Computed values

| Formula | Symmetry | Case | Functional | Result | measured |
|---|---|---|---|---|---|
| K2SnSeTe | P21/m | +0.75% uniaxial strain along [010] | HSE06 | a 9.248 Å; cell length b 4.518 Å; c-axis lattice parameter 9.828 Å; mass density 3.345 g/cm3; avg. NN distance r<sub>NN</sub> 2.948 Å; minimum first-shell coordination distance d<sub>min</sub> of Se 2.580 Å | - |
| Fe6SnSi | P4/mmm | no spin | PBEsol | a 3.645 Å; mass density 8.922 g/cm3; avg. NN distance r<sub>NN</sub> 2.428 Å | - |
| Ag3Pd2Sn | C2 | at 5 GPa | r2SCAN | a 8.607 Å; cell length b 5.040 Å; c-axis lattice parameter 5.506 Å; mass density 11.03 g/cm3; avg. NN distance r<sub>NN</sub> 2.777 Å; minimum first-shell coordination distance d<sub>min</sub> of Pd 2.767 Å | - |
| 36H-SiC | P3m1 | +1.5% uniaxial strain along [0001] | HSE06 | a 3.070 Å; c-axis lattice parameter 91.82 Å; mass density 3.199 g/cm3; avg. NN distance r<sub>NN</sub> 1.885 Å; minimum first-shell coordination distance d<sub>min</sub> of Si 1.884 Å; maximum distance from Si to its first-shell neighbors 1.911 Å | unstrained SiC (6H, P63mc): density = 3.21 g/cm³ (calculated from cell, X-ray); unstrained SiC (P3m1): a = 3.078, c = 90.65 Å (diffraction) |
| rhombohedral Co<sub>4</sub>Ga<sub>3</sub>Sn | R-3m | - | r2SCAN | a 4.119 Å; c-axis lattice parameter 20.46 Å; mass density 9.339 g/cm3; avg. NN distance r<sub>NN</sub> 2.463 Å | - |
| triclinic C<sub>7</sub>H<sub>7</sub>IN<sub>2</sub>S | P-1 | at 2 gigapascals | HSE06+D3 | a 5.086 Å; cell length b 8.422 Å; c-axis lattice parameter 9.543 Å; mass density 2.304 g/cm3; avg. NN distance r<sub>NN</sub> 1.199 Å | - |
| monoclinic C<sub>10</sub>H<sub>8</sub>I<sub>2</sub>N<sub>2</sub>Pt | C2/c | - | r²SCAN+D3(BJ) | a 17.18 Å; cell length b 9.809 Å; c-axis lattice parameter 7.462 Å; mass density 3.413 g/cm3; avg. NN distance r<sub>NN</sub> 1.303 Å; conventional-cell β 110.6 degrees | - |
| tetragonal Mn<sub>2</sub>Au<sub>3</sub> | I4/mmm | (001) plane strained biaxially by +1% | PBEsol | a 3.346 Å; c-axis lattice parameter 14.32 Å; mass density 14.51 g/cm3; avg. NN distance r<sub>NN</sub> 2.728 Å; minimum first-shell coordination distance d<sub>min</sub> of Mn 2.712 Å; maximum distance from Mn to its first-shell neighbors 3.346 Å | - |
| monoclinic Co<sub>6</sub>SiGe<sub>3</sub> | Cm | -3.6% uniaxial deformation along [001] | r2SCAN | a 11.66 Å; cell length b 3.868 Å; c-axis lattice parameter 6.390 Å; mass density 8.284 g/cm3; avg. NN distance r<sub>NN</sub> 2.260 Å; minimum first-shell coordination distance d<sub>min</sub> of Si 2.208 Å | - |
| orthorhombic Ge<sub>2</sub>Si<sub>3</sub> | Imma | (010) plane strained biaxially by +2% | r2SCAN | a 3.987 Å; cell length b 3.880 Å; c-axis lattice parameter 28.11 Å; mass density 3.506 g/cm3; avg. NN distance r<sub>NN</sub> 2.401 Å; minimum first-shell coordination distance d<sub>min</sub> of Si 2.375 Å | - |
| rhombohedral Al<sub>5</sub>N<sub>3</sub>PAs | R3m | at 5 gigapascals | r2SCAN | a 3.330 Å; c-axis lattice parameter 42.69 Å; mass density 3.436 g/cm3; avg. NN distance r<sub>NN</sub> 2.005 Å; minimum first-shell coordination distance d<sub>min</sub> of P 2.209 Å; maximum distance from P to its first-shell neighbors 2.267 Å | - |
| WTi2Si2C5 | R3m | - | r2SCAN | a 3.180 Å; c-axis lattice parameter 41.00 Å; mass density 5.492 g/cm3; avg. NN distance r<sub>NN</sub> 1.943 Å | - |
| tetragonal Mo2B | I4/mcm | +0.5% uniaxial strain along [001] | r2SCAN | a 5.536 Å; c-axis lattice parameter 4.781 Å; mass density 9.191 g/cm3; avg. NN distance r<sub>NN</sub> 2.378 Å; minimum first-shell coordination distance d<sub>min</sub> of B 2.378 Å; maximum distance from B to its first-shell neighbors 2.391 Å | unstrained Mo2B (CuAl2 type (C16), I4/mcm): a = 5.54, c = 4.74 Å; unstrained Mo2B (I4/mcm): density = 9.3 g/cm³ |
| aluminium trichloride | #14 | at 8 GPa | rev-vdW-DF2 | a 5.743 Å; cell length b 9.119 Å; c-axis lattice parameter 5.725 Å; mass density 2.954 g/cm3; avg. NN distance r<sub>NN</sub> 2.181 Å; average nearest-neighbor distance at the 4-coordinate Al site 2.225 Å | AlCl3 (C2/m) at ambient pressure: density = 2.44 g/cm³ (given as relative density) |
| rhombohedral InGaPSb | R3m | -1.5% uniaxial deformation along [11-20] | r2SCAN | a 4.240 Å; c-axis lattice parameter 42.33 Å; mass density 5.151 g/cm3; avg. NN distance r<sub>NN</sub> 2.551 Å; minimum first-shell coordination distance d<sub>min</sub> of Sb 2.652 Å; maximum distance from Sb to its first-shell neighbors 2.784 Å | - |
| tetragonal TiNi<sub>4</sub>Zn<sub>2</sub>Ge | P4/mmm | P4/mmm ordering, 100% unlike pairs | r2SCAN | a 4.056 Å; c-axis lattice parameter 5.879 Å; mass density 8.345 g/cm3; avg. NN distance r<sub>NN</sub> 2.490 Å | - |
| cubic Ti<sub>4</sub>Ru<sub>8</sub>SnGe<sub>3</sub> | Pm-3m | - | r2SCAN | a 6.102 Å; mass density 9.770 g/cm3; avg. NN distance r<sub>NN</sub> 2.622 Å | - |
| monoclinic Rb<sub>2</sub>Si<sub>2</sub>Se<sub>5</sub> | C2/c | (001) plane strained biaxially by -1.2% | r2SCAN | a 15.98 Å; cell length b 15.87 Å; c-axis lattice parameter 9.496 Å; mass density 3.540 g/cm3; avg. NN distance r<sub>NN</sub> 2.498 Å; minimum first-shell coordination distance d<sub>min</sub> of Si 2.176 Å | - |
| trigonal GaAs<sub>5</sub>Se<sub>6</sub>Te<sub>3</sub> | P3m1 | - | r²SCAN+D3(BJ) | a 3.858 Å; c-axis lattice parameter 28.24 Å; mass density 5.934 g/cm3; avg. NN distance r<sub>NN</sub> 2.683 Å; minimum first-shell coordination distance d<sub>min</sub> of Te 2.927 Å; maximum distance from Te to its first-shell neighbors 2.945 Å | - |
| monoclinic Te<sub>2</sub>O<sub>2</sub>SeS | Pm | (001) plane strained biaxially by -1% | HSE06+D3 | a 4.371 Å; cell length b 3.556 Å; c-axis lattice parameter 7.850 Å; mass density 5.462 g/cm3; avg. NN distance r<sub>NN</sub> 2.121 Å; minimum first-shell coordination distance d<sub>min</sub> of S 2.480 Å | - |
| trigonal BaSrZn<sub>2</sub>Sn<sub>2</sub> | P-3m1 | - | r2SCAN | a 4.655 Å; c-axis lattice parameter 9.564 Å; mass density 5.489 g/cm3; avg. NN distance r<sub>NN</sub> 2.985 Å | - |
| NaCl-type SnSe | - | at 2 gigapascals | r2SCAN | a 5.947 Å; mass density 6.244 g/cm3; avg. NN distance r<sub>NN</sub> 2.973 Å | SnSe (halite, Fm-3m) at ambient pressure: a = 6.02 Å (298 K); SnSe (orthorhombic distorted rock salt, Pnma) at ambient pressure: density = 6.18 g/cm³ (300 K) |
| tetragonal Ba<sub>2</sub>ZrGeO<sub>6</sub> | I4/mmm | - | HSE06 | a 5.703 Å; c-axis lattice parameter 8.066 Å; mass density 6.767 g/cm3; avg. NN distance r<sub>NN</sub> 2.133 Å | - |
| tetragonal NaLiWO<sub>4</sub> | I-4 | - | PBEsol | a 5.249 Å; c-axis lattice parameter 8.271 Å; mass density 4.047 g/cm3; avg. NN distance r<sub>NN</sub> 1.898 Å | - |